First-principles data

## Ni14CuZn [Amm2]
DFT-r2SCAN results
mean Bader charge (Ni): -0.02 e
mean Bader charge (Cu): 0.00 e
mean Bader charge (Zn): 0.31 e

## IrPt2Cu [Cmmm]
DFT-r2SCAN results
mean Bader basin volume (Ir): 15.0 Å³
mean Bader basin volume (Pt): 15.8 Å³
mean Bader basin volume (Cu): 10.1 Å³

## Y8PtTe4S3 [R-3m]
r2SCAN+rVV10 results
shear modulus: 42.3 GPa
Young's modulus: 107 GPa
Poisson ratio: 0.26
density: 6.16 g/cm³
hydrostatic bulk modulus: 74.3 GPa
universal anisotropy index: 1.1

## orthorhombic Zn10Cu2Ca [Fmmm]
DFT-r2SCAN results
shear modulus: 37.3 GPa
Young's modulus: 98.1 GPa
Poisson ratio: 0.32
density: 7.06 g/cm³
hydrostatic bulk modulus: 89.0 GPa
universal anisotropy index: 0.69

## tetragonal NiFr2Cl4 [I4/mmm]
r2SCAN+U+rVV10 results
formation energy: -1.72 eV per atom

## monoclinic C4H6Cl2CuN2O2 [Pc]
DFT-HSE06 results
sizes of the largest moments within atomic spheres (Cu): 0.69 μB

## trigonal Ga2Pt2MgY [P-3m1]
DFT-r2SCAN results
remark: metallic, and in good metals electrons carry most of the heat
bulk over shear modulus: 2.94
longitudinal sound speed: 4.09 km/s
transverse sound speed: 1.98 km/s
mean sound speed: 2.23 km/s
Debye temperature: 252 K
minimum lattice thermal conductivity: 0.65 W/(m K)

## Ti4SnSiC2 [P-6m2], 119Sn Mössbauer spectrum
DFT-r2SCAN results
isomer shift against CaSnO3 or SnO2 (Sn): 2.02 mm/s
quadrupole splitting (Sn): 2.41 mm/s
field gradient Vzz (Sn): -29.1 ×10²¹ V/m²
field gradient's asymmetry (Sn): 0.00

## orthorhombic ordered Mg0.5Zn0.5Ag [Imm2]
DFT-r2SCAN results
volume: 16.6 Å³ per atom
experimental value: Mg0.5Zn0.5Ag (Fm-3m): volume 16.78 Å³/atom (diffraction)

## Tl2LaPuS4 [P2/m]
r2SCAN+rVV10 results
formation energy: -1.62 eV per atom

## rhombohedral Cr2S3
DFT-r2SCAN results
hole mass (in the ab plane): 1.2 m_e
hole mass (along c): 1.1 m_e

## cubic SnNiFeTi [F-43m]
DFT-r2SCAN results
mean Bader basin volume (Ti): 10.2 Å³
mean Bader basin volume (Fe): 14.1 Å³
mean Bader basin volume (Ni): 14.3 Å³
mean Bader basin volume (Sn): 18.3 Å³